| formula | space group | case | measured | theory | remark | volume per atom [Å^3/atom] |
|---|---|---|---|---|---|---|
| CaTiPb$_{2}$O$_{6}$ | F$\bar{4}$3m, cubic | - | - | DFT-r2SCAN | - | 13.3 |
| PbSnZnSe$_{3}$ | P3m1, trigonal | - | - | DFT-PBEsol | - | 24.2 |
| chalcopyrite CdGeP2 | I-42d | - | volume = 22.15 Å³/atom (diffraction) | DFT-PBEsol | - | 22.2 |
| BeZn$_{5}$S$_{4}$Te$_{2}$ | R3, rhombohedral | - | - | DFT-HSE06 | - | 21.6 |
| Ni$_{2}$Se$_{3}$ | R$\bar{3}$m, rhombohedral | - | - | r²SCAN+rVV10 | - | 17.4 |
| Sn$_{2}$Si$_{5}$C | I$\bar{4}$, tetragonal | +2.4% biaxial strain in the (001) plane | - | vdW-DF-cx | - | 20.7 |
| ZnHgSeTe | P3m1, trigonal | - | - | BEEF-vdW | - | 30.9 |
| NbZr$_{3}$Se$_{5}$Te$_{3}$ | P3m1, trigonal | - | - | r²SCAN+D3(BJ) | - | 26.8 |
| Ca$_{2}$BiNbO$_{6}$ | C2/m, monoclinic | - | - | DFT-r2SCAN | - | 14.0 |
| Ba$_{8}$LaYN$_{10}$ | P4, tetragonal | - | - | DFT-r2SCAN | - | 21.1 |
| Ba$_{3}$OS$_{2}$ | P$\bar{3}$m1, trigonal | P-3m1 order with 33% unlike pairs | - | DFT-HSE06 | - | 28.5 |
| MgAg6Al | P4/mmm | - | - | DFT-r2SCAN | - | 17.0 |
| CsCoCl$_{3}$ | P6$_{3}$/mmc, hexagonal | +0.75% biaxial strain in the (0001) plane | unstrained CsCoCl3 (P63/mmc): volume = 27.09 Å³/atom (diffraction) | DFT-PBEsol | - | 25.7 |
| GeSb$_{2}$S$_{4}$ | I$\bar{4}$m2, tetragonal | - | - | r²SCAN+rVV10 | - | 22.7 |
| MnTe$_{2}$ | R$\bar{3}$m, rhombohedral | -0.8% biaxial strain in the (0001) plane | unstrained MnTe2 (Pa-3): volume = 27.89 Å³/atom (diffraction) | rev-vdW-DF2 | - | 25.1 |
| Hg$_{2}$Cd$_{3}$Se$_{3}$Te$_{2}$ | R3m, rhombohedral | - | - | Stillinger-Weber (force field) | - | 30.2 |
| Ca2LaIr | Cmcm | - | - | DFT-PBEsol | - | 30.1 |
| Cd$_{8}$SeS$_{3}$Te$_{4}$ | Pm, monoclinic | at 3 GPa | - | DFT-PBEsol | - | 28.1 |
| InGa$_{3}$N$_{2}$As$_{2}$ | R3m, rhombohedral | at 12 GPa | - | SevenNet-0 (machine-learned potential) | - | 14.9 |
| FePt2 | I41/amd | no spin | - | DFT-HSE06 | - | 13.7 |
| In$_{4}$NSb$_{3}$ | P3m1, trigonal | - | - | r²SCAN+SOC | - | 30.0 |
| CuZrF6 | P-3 | - | - | DFT-r2SCAN | - | 14.1 |
| In$_{2}$Cu$_{3}$SnSb$_{3}$ | Cm, monoclinic | +1.5% uniaxial strain along [010] | - | PET-MAD-S 1.6 (machine-learned potential) | - | 22.4 |
| Hf$_{11}$Ru | Immm, orthorhombic | -2.4% biaxial strain in the (010) plane | - | DFT-r2SCAN | - | 21.0 |
| ordered Ta$_{0.2}$Nb$_{0.8}$Ru | P2/m, monoclinic | +2.4% uniaxial strain along [001] | - | DFT-r2SCAN | - | 15.9 |
| Al$_{4}$N$_{2}$AsSb | Pmm2, orthorhombic | -2% biaxial strain in the (100) plane | - | DFT-r2SCAN | doubtful: the k-mesh, or the interpolation on it, may be too coarse | 16.3 |
| Nb$_{2}$WSi$_{3}$C$_{6}$ | P3m1, trigonal | - | - | MACE-MPA-0 (machine-learned potential) | - | 12.1 |
| Kr | Fm$\bar{3}$m, cubic | - | - | PET-OMat-S+D3(BJ) (machine-learned potential) | - | 51.9 |
| WNi$_{3}$ | P6$_{3}$/mmc, hexagonal | +3.6% biaxial strain in the (11-20) plane | - | DFT-r2SCAN | - | 12.2 |
| ScGaAlN$_{3}$ | P3m1, trigonal | - | - | r²SCAN+rVV10 | - | 9.7 |
| InGaO$_{3}$ | P6$_{1}$, hexagonal | - | InGaO3 (P63/mmc): volume = 11.42 Å³/atom (diffraction) | DFT-r2SCAN | - | 15.9 |
| Cs2Sc2Bi2S | I4/mmm | - | - | r²SCAN+rVV10 | - | 34.5 |